First-principles data

| formula | symmetry | case | method | remark | result | experimental value |
|---|---|---|---|---|---|---|
| InGa2P2As | P3m1 | - | PBEsol | - | isotropic shear modulus μ (Hill approximation) 39.84 GPa; Young's modulus (Voigt–Reuss–Hill average) 100.8 GPa; single-crystal elastic constant C11 128.5 GPa; single-crystal elastic constant C12 42.87 GPa; single-crystal elastic constant C13 38.07 GPa | - |
| anatase hafnium oxide | - | - | PBE | - | isotropic shear modulus μ (Hill approximation) 50.17 GPa; Young's modulus (Voigt–Reuss–Hill average) 138.0 GPa; energy per atom referenced to the Pca21 structure -34.61 meV/atom; Poisson's ratio (Voigt–Reuss–Hill average) 0.376; longitudinal wave velocity of the polycrystalline aggregate 5.530 km s⁻¹ | HfO2 (P21/c): shear modulus 109.2 GPa (powder, sonic resonance at room temperature); HfO2 (monoclinic, P21/c): Young's modulus 240 GPa (298 K); HfO2 (phase not stated): Poisson's ratio 0.2 |
| Co2Cu3Al2 | #160 | - | PET-OMat-S (machine-learned potential) | - | isotropic shear modulus μ (Hill approximation) 49.88 GPa; Young's modulus (Voigt–Reuss–Hill average) 133.0 GPa; single-crystal elastic constant C11 202.4 GPa; single-crystal elastic constant C12 108.1 GPa; single-crystal elastic constant C13 82.20 GPa; single-crystal elastic constant C33 249.2 GPa | - |
| LiBa2ReO6 | #225 | on the lattice of LiSr2ReO6 | r²SCAN | - | isotropic shear modulus μ (Hill approximation) 70.46 GPa; Young's modulus (Voigt–Reuss–Hill average) 183.3 GPa; single-crystal elastic constant C11 218.3 GPa; single-crystal elastic constant C12 121.0 GPa; single-crystal elastic constant C44 90.31 GPa | - |
| cubic magnesium silicide | - | - | PET-OMat-S (machine-learned potential) | - | isotropic shear modulus μ (Hill approximation) 45.83 GPa; Young's modulus (Voigt–Reuss–Hill average) 110.0 GPa; single-crystal elastic constant C11 126.9 GPa; single-crystal elastic constant C12 28.28 GPa; single-crystal elastic constant C44 43.64 GPa; Poisson's ratio (Voigt–Reuss–Hill average) 0.200 | shear modulus 47.6 GPa (single crystal, isotropic average of measured single-crystal elastic constants), Young's modulus 110 GPa (resonant ultrasound), C11 121 GPa (300 K), C12 22 GPa, C44 46.4 GPa (sound velocities), Poisson's ratio 0.18 |
| PbSi5C3Ge3 | P3m1 | - | PET-OMAD-S (machine-learned potential) | - | isotropic shear modulus μ (Hill approximation) 51.73 GPa; Young's modulus (Voigt–Reuss–Hill average) 132.4 GPa; single-crystal elastic constant C11 160.0 GPa; single-crystal elastic constant C12 60.95 GPa; single-crystal elastic constant C13 60.13 GPa; single-crystal elastic constant C33 231.1 GPa | - |
| Ni5Mg4Ga | P4/m | - | PET-OMat-S (machine-learned potential) | - | isotropic shear modulus μ (Hill approximation) 28.15 GPa; Young's modulus (Voigt–Reuss–Hill average) 76.95 GPa; single-crystal elastic constant C11 148.9 GPa; single-crystal elastic constant C12 46.96 GPa; single-crystal elastic constant C13 90.91 GPa; single-crystal elastic constant C33 113.3 GPa | - |
| ordered Ge0.5Si0.5O2 | #82 | - | MACE-MPA-0+D3(BJ) (machine-learned potential) | - | isotropic shear modulus μ (Hill approximation) 23.21 GPa; Young's modulus (Voigt–Reuss–Hill average) 53.83 GPa; single-crystal elastic constant C11 66.70 GPa; single-crystal elastic constant C12 -17.98 GPa; single-crystal elastic constant C13 22.21 GPa; single-crystal elastic constant C33 69.42 GPa | - |
| BaCdN2C2S2Cl2 | #6 | - | SevenNet-l3i5 (machine-learned potential) | - | isotropic shear modulus μ (Hill approximation) 4.63 GPa; Young's modulus (Voigt–Reuss–Hill average) 12.08 GPa; Poisson's ratio (Voigt–Reuss–Hill average) 0.303; longitudinal wave velocity of the polycrystalline aggregate 2.405 km s⁻¹; transverse elastic wave velocity in the polycrystal 1.279 km s⁻¹; θD^el 144.3 K | - |
| HfMo2SnO8 | #115 | - | MACE-MPA-0 (machine-learned potential) | - | isotropic shear modulus μ (Hill approximation) 78.57 GPa; Young's modulus (Voigt–Reuss–Hill average) 209.6 GPa; single-crystal elastic constant C11 389.5 GPa; single-crystal elastic constant C12 251.3 GPa; single-crystal elastic constant C13 89.00 GPa; single-crystal elastic constant C33 313.9 GPa | - |
| hexagonal sodium antimonide | #194 | - | PET-OMAD-S (machine-learned potential) | - | isotropic shear modulus μ (Hill approximation) 12.77 GPa; Young's modulus (Voigt–Reuss–Hill average) 31.44 GPa; single-crystal elastic constant C11 41.81 GPa; single-crystal elastic constant C12 13.85 GPa; single-crystal elastic constant C13 4.66 GPa; single-crystal elastic constant C33 45.71 GPa | - |
| CuAu-I ordered InGaAs2 | P-4m2 | - | PBEsol | doubtful | isotropic shear modulus μ (Hill approximation) 30.30 GPa; Young's modulus (Voigt–Reuss–Hill average) 78.33 GPa; single-crystal elastic constant C11 104.8 GPa; single-crystal elastic constant C12 35.04 GPa; single-crystal elastic constant C13 48.27 GPa; single-crystal elastic constant C33 93.43 GPa | - |